Computed values

| Crystal | Symmetry | experiment | Theory | Remark | Result |
|---|---|---|---|---|---|
| tetragonal ZnSO4 | I-4 | - | HSE06 hybrid DFT | - | computed direct band gap 7.23 eV |
| monoclinic LiYO2 | P21/c | - | HSE06 hybrid DFT | - | computed direct band gap 5.80 eV |
| orthorhombic Na2SiO3 | Cmc2_1 | - | HSE06 hybrid DFT | - | computed direct band gap 6.06 eV |
| Cd2V2O7 | C2/m | - | HSE06 hybrid DFT | - | computed direct band gap 4.20 eV |
| double perovskite NaCa2IO6 | - | - | HSE06 hybrid DFT | - | computed direct band gap 5.11 eV |
| orthorhombic Mg2ZnS3 | Cmc2_1 | - | HSE06 hybrid DFT | - | computed direct band gap 4.23 eV |
| α-LiGaO2 | - | LiGaO2 (Pna21): band gap 5.6 eV (powder, optical band gap) | HSE06 hybrid DFT | - | computed direct band gap 6.12 eV |
| CaLaCrVO6 | Pc | - | HSE06 hybrid DFT | - | computed direct band gap 2.79 eV |
| monoclinic Ca2CoIrO6 | P2_1/c | - | HSE06 hybrid DFT | - | computed direct band gap 1.55 eV; ρ 6.19 g cm⁻³; decomposition energy (negative if stable) 40 meV atom⁻¹ |
| triclinic Li2Mo3S4 | P1 | - | HSE06 hybrid DFT | - | computed direct band gap 2.29 eV |
| triclinic La2B4O9 | P-1 | - | HSE06 hybrid DFT | - | computed direct band gap 6.91 eV; computed SOC-corrected band gap 6.89 eV |
| chalcopyrite ZnSnP2 | I-42d | band gap 1.6 eV (chalcopyrite) | HSE06 hybrid DFT | - | computed direct band gap 1.73 eV |
| Mg2ZnAs2 | P3m1 | - | HSE06 hybrid DFT | - | computed direct band gap 1.43 eV |
| orthorhombic La3FeO6 | Cmc2_1 | - | HSE06 hybrid DFT | - | computed direct band gap 4.78 eV; ρ 5.98 g cm⁻³; decomposition energy (negative if stable) -5 meV atom⁻¹ |
| alacránite (As8S9) | - | density 3.43 g/cm³ (alacranite, directly measured) | HSE06+D3 | - | computed direct band gap 2.36 eV; ρ 3.72 g cm⁻³; decomposition energy (negative if stable) 8 meV atom⁻¹ |
| β-CsBiS2 | P21/c | band gap 1.43 eV (β, CsSbS2 type) | HSE06 hybrid DFT | - | computed direct band gap 2.53 eV; computed SOC-corrected band gap 2.10 eV |
| monoclinic Mg2Nb2O7 | P2_1/c | - | HSE06 hybrid DFT | - | computed direct band gap 4.63 eV |
| diopside (CaMgSi2O6) | - | - | HSE06 hybrid DFT | - | computed direct band gap 7.03 eV |
| orthorhombic Cs2TiS3 | Cmcm | - | HSE06 hybrid DFT | - | computed direct band gap 2.28 eV; computed SOC-corrected band gap 2.28 eV |
| triclinic Nd2MoTe4O14 | P-1 | - | HSE06 hybrid DFT | 4f levels left out | computed direct band gap 4.55 eV |
| monoclinic BaV4O9 | P2/c | - | r2SCAN+U | - | computed direct band gap 1.13 eV |
| Li2BaSiTe4 | I-42m | - | HSE06 hybrid DFT | - | computed direct band gap 1.43 eV |
| monoclinic Be2Ge2As3P | C2 | - | HSE06 hybrid DFT | - | computed direct band gap 1.71 eV; computed SOC-corrected band gap 1.24 eV |
| Na3AlH6 | P21/c | - | HSE06 hybrid DFT | - | computed direct band gap 4.11 eV |